Calculated properties

In the lab, Ba2O6SbSc (Fm-3m) shows a band gap of 4.2 eV (powder, diffuse reflectance). According to GW (G0W0 from r2SCAN), double perovskite Ba2O6SbSc has a calculated band gap of 6.07 eV.
According to r²SCAN, Ba8InMg2 [No. 12] has a site moments (Mg) of 0.10 μB and a site moments (In) of -0.20 μB.
According to r²SCAN, Cr2H6KO14Sc3 [No. 166] has an electron mass (in the ab plane) of 12 m_e and an electron mass (along c) of 11 m_e.
According to r2SCAN+rVV10, C4H6CuO6 [No. 14] has a hole mass within layers of 11 m_e, a hole density of states mass of 9.4 m_e, an effective density of valence states at 300 K of 7.2e+20 per cm³, a distance to the next valence band of its spin of 0.00 eV and a distance to the valence top of the other spin of 0.08 eV.
According to r2SCAN+U+rVV10, Tl2GaTiCl6 [P-1] has an electron mass (at 8° from [101]) of 1.5 m_e, an electron mass (at 16° from [10−1]) of 2.8 m_e and an electron mass (at 16° from the normal to the ac plane) of 10 m_e.
According to r²SCAN, Mo3NaSe3 [No. 176] has a bulk modulus of 40 GPa.
According to r²SCAN, AgMgY2 [No. 225] has a plasma frequency of 3.90 eV, a rms Fermi velocity of 3.98 ×10⁵ m/s and a resistivity times mean free path of 13.6 ×10⁻¹⁶ Ω m².
At the r²SCAN level, Cu3Ge4NiSr2 [No. 115] shows a resistivity times mean free path along worst axis of 37.8 ×10⁻¹⁶ Ω m².
At the r²SCAN level, copper germanium sulfide (Cu2GeS3) [No. 157] shows a mean Bader charge (Cu) of 0.56 e, a mean Bader charge (Ge) of 1.21 e and a mean Bader charge (S) of -0.78 e.
At the r²SCAN level, InO6PuSr [No. 163] shows a magnetisation of 0.083 T.
At the r2SCAN+U level, Ba2Cu(BO3)2 [C2/m] shows a mean Bader basin volume (Ba) of 23.3 Å³, a mean Bader basin volume (Cu) of 11.5 Å³, a mean Bader basin volume (B) of 1.6 Å³ and a mean Bader basin volume (O) of 14.8 Å³.
At the r2SCAN+rVV10 level, C14H12N2O [No. 2] shows a nearest neighbours (H–N) of 1.04 Å, a nearest neighbours (C–H) of 1.08 Å, a nearest neighbours (C–N) of 1.16 Å, a nearest neighbours (C–O) of 1.25 Å and a nearest neighbours (C–C) of 1.39 Å.
At the r2SCAN+U level, Ba4GdMn3O12 [R-3m] shows a states at the Fermi level of 0.48 per eV per atom.
At the HSE level, Br6LiRb2U [No. 225] shows a calculated band gap of 2.82 eV.
According to r²SCAN, η8-Cu5Sn4 has a volume of 17.5 Å³/atom.
At the r2SCAN+rVV10 level, CrMnTe4 [No. 10] shows a states at the Fermi level per eV per atom of its element (Mn 3d) of 0.11, a states at the Fermi level per eV per atom of its element (Cr 3d) of 0.18, a states at the Fermi level per eV per atom of its element (Te 5s) of 0.005 and a states at the Fermi level per eV per atom of its element (Te 5p) of 0.38.
At the r²SCAN level, CuLa2Rh3Si4 [No. 115] shows a mean Bader basin volume (La) of 20.1 Å³, a mean Bader basin volume (Rh) of 20.5 Å³, a mean Bader basin volume (Cu) of 14.3 Å³ and a mean Bader basin volume (Si) of 14.9 Å³.
At the r²SCAN level, AlCaGe2Sr2 [No. 72] shows a volume of 29.1 Å³/atom.
At the HSE level, SrZr(PO4)2 [P-1] shows a calculated band gap of 6.10 eV.
According to r²SCAN, Ac2NdO6Rb3 [No. 12] has an electrons per atom (filled shells, Rb 4p) of 5.9, a band centre from the valence band top (filled shells, Rb 4p) of -10.18 eV, an electrons per atom (filled shells, Nd 5d) of 1.3, a band centre from the valence band top (filled shells, Nd 5d) of -1.45 eV, an electrons per atom (filled shells, Ac 6d) of 1.2 and a band centre from the valence band top (filled shells, Ac 6d) of -1.45 eV.
According to r²SCAN, Ti10MnSb5 [I422] has a sizes of spin moments (with spin-orbit coupling, Mn) of 3.25 μB.
According to r²SCAN, Pd4PtV5 [No. 123] has a mean Bader charge (V) of 0.99 e, a mean Bader charge (Pd) of -0.95 e and a mean Bader charge (Pt) of -1.13 e.
According to r²SCAN, Cu2BS3 [Cc] has a plasma frequency of 2.23 eV, a rms Fermi velocity of 2.28 ×10⁵ m/s, a resistivity times mean free path of 25.2 ×10⁻¹⁶ Ω m², a lowest plasma frequency of 1.87 eV, a highest plasma frequency of 2.50 eV and a resistivity times mean free path along best axis of 19.9 ×10⁻¹⁶ Ω m².
According to r2SCAN+rVV10, Li2AgLaBr6 [R3] has a formation energy of -1.64 eV/atom.
At the r²SCAN level, RaSrSmCu3O6 [P4mm] shows a net moment without 4f moments of 0.00 μB per formula unit.
At the r2SCAN+rVV10 level, hexagonal graphite (carbon) shows an electrons per atom (filled shells, C 2p) of 2.9 and a band centre from the Fermi level (filled shells, C 2p) of -7.12 eV.
At the r²SCAN level, Al3InLa [No. 74] shows a mean Bader basin volume (La) of 23.7 Å³, a mean Bader basin volume (In) of 27.5 Å³ and a mean Bader basin volume (Al) of 20.0 Å³.
At the r2SCAN+rVV10 level, Rb2NpCl8 [P-1] shows an electron mass (at 3° from [10−1]) of 7.2 m_e and an electron mass (at 5° from the normal to the ac plane) of 18 m_e.
According to r²SCAN, Ti2Au3 [P4/nmm] has a nearest neighbours (Ti–Au) of 2.75 Å.
According to r²SCAN, NiPd14Sb [No. 38] has a states at the Fermi level of 1.08 per eV per atom.
According to r²SCAN, AuNi4Pd [No. 216] has a states at the Fermi level of 0.89 per eV per atom.
According to r²SCAN, GaMg3Sn2 [No. 15] has an absorption of a small sphere in water (400 to 700 nm) of 6.1 μm²/μm³ and an absorption of a small sphere in water (700 to 1350 nm) of 2.8 μm²/μm³.